C4H14N2O11S2U (C2/c): theory against experiment

### Volume
| source | value | notes |
|---|---|---|
| r2SCAN+rVV10 | 9.2 Å³/atom | calculated |
| expt. | 9.39 Å³/atom | 150 K, diffraction |